Simulation summary

low-temperature monoclinic BaBiO3 (No. 14)
functional: r2SCAN
calculated band gap: 0.28 eV

Nb2CoInS2 (No. 6)
functional: SCAN
calculated band gap: 0.00 eV

Na9Ga4 (No. 63)
functional: rSCAN
calculated band gap: 0.00 eV

Cd4STe2Se (Pmm2)
functional: PBE+D3
calculated band gap: 0.49 eV

NaLaTi2O6 (No. 121)
functional: PBE
calculated band gap: 1.99 eV

SnGeO2S2 (Cmmm), on the lattice of PbGeO2S2
functional: PBE
calculated band gap: 0.00 eV

Ge2ZrSnO6 (Fm-3m)
functional: PBE
calculated band gap: 1.46 eV

GaAlNP (No. 8), -1.6% (001) biaxial strain
functional: PBEsol
calculated band gap: 0.00 eV

CsPbI3 (No. 140), +3.6% [100] uniaxial strain
functional: HSE06@PBE
calculated band gap: 1.87 eV

CaPbF4 (No. 166), +1% (0001) biaxial strain
functional: HSE06@PBE
calculated band gap: 5.90 eV

La2PtAlSn2 (Imm2), +2.4% biaxial strain in the (001) plane, other dimensions held
functional: PBE
calculated band gap: 0.00 eV

VSiC2 (No. 156), using the NbSiC2 cell parameters
functional: LAK
calculated band gap: 0.00 eV

Al4TeSeS2 (No. 156), +0.5% (0001) biaxial strain
functional: HSE06
calculated band gap: 1.10 eV

Cu3TaSe4 (P-43m)
functional: PBEsol0
calculated band gap: 3.28 eV
expt.: band gap = 2.43 eV (powder, optical absorption)

AgCuCl2 (No. 156)
functional: HSEsol
calculated band gap: 1.94 eV

LuTaO4 (No. 7)
functional: PBE0@PBE
calculated band gap: 6.32 eV

LiIrGa2 (No. 225), -3% (001) biaxial strain
functional: r2SCAN
calculated band gap: 0.00 eV
expt.: unstrained LiIrGa2 (Fm-3m): band gap = 0 eV (a metal, no gap)

Ta2NbSi6 (No. 21), -1.5% (001) biaxial strain
functional: r2SCAN
calculated band gap: 0.00 eV

V2TaMoC4 (No. 12)
functional: revPBE
calculated band gap: 0.00 eV

C54-TiSi2, +2% (001) biaxial strain
functional: WC
calculated band gap: 0.00 eV
expt.: unstrained TiSi2 (Fddd): band gap = 0 eV (a metal, no gap)

PbRuO4 (Cmmm)
functional: PBEsol
calculated band gap: 0.00 eV

ordered Sn0.5Ge0.5O2 (No. 166)
functional: HSE06@PBE
calculated band gap: 3.96 eV

In6AlN7 (No. 12)
functional: LDA
remark: doubtful: the gap is so narrow that the bands may be crossed or inverted
calculated band gap: 0.14 eV

Zn3SSeTe (No. 156)
functional: GW (G₀W₀@PBE)
calculated band gap: 0.84 eV